{"formula": "Ba2CaWO6", "sg": "Fm-3m", "experiment": "Ba2CaWO6 (I4/m): optical gap 3.6 eV (at room temperature, from the onset of optical absorption)", "xc": "hybrid DFT (HSE06)", "computed Eg (direct) [eV]": 4.366}